Simulation summary

B1 lutetium monotelluride | PET-OMat-S (machine-learned potential) | average volume per atom 28 Å³/atom [lab value: volume = 26.48 Å³/atom (diffraction)]
LaBiTi₂O₆ (P4/mmm), under 12 GPa | PBEsol | average volume per atom 11 Å³/atom
2H-niobium(IV) selenide (P6₃/mmc) | r2SCAN+rVV10 | average volume per atom 22 Å³/atom [lab value: volume = 21.44 Å³/atom (diffraction)]
Co₃Pt₂Si₁₀ (I4/mmm), -1.5% isotropic strain within the (100) plane | r2SCAN | average volume per atom 14 Å³/atom